compound & case & theory & lattice parameter a [angstrom] & c [angstrom] & theoretical density [g/cm^3] & nearest-neighbor distance averaged over all atoms [angstrom] & d$_{min}$(Mg–first shell) [angstrom] & maximum first-shell Mg–neighbour separation r$_{max}$ [angstrom] & experiment \\
\hline
akimotoite (magnesium metasilicate) & +1.5% [1$\bar{1}$00] uniaxial strain & r²SCAN & 4.778 & 13.54 & 3.775 & 1.812 & 1.991 & 2.196 & unstrained MgSiO3 (R-3): a = 4.728, c = 13.558 Å (single crystal, single-crystal X-ray diffraction); unstrained MgSiO3 (akimotoite, R-3): density = 3.8 g/cm³ \\